DFT results

Calculations on half-Heusler lithium zinc nitride (+1% uniaxial strain along [111]) with PET-OMat-S+D3(BJ) (machine-learned potential) yield an atomic volume of 9.6 Å3/atom. In the lab, unstrained LiZnN (F-43m) shows a volume of 9.67 Å³/atom (diffraction).

Calculations on CaZrHf₂O₇ in No. 5 (+1% biaxial strain in the (001) plane) with revM06 yield a theoretical energy band gap of 7.66 eV.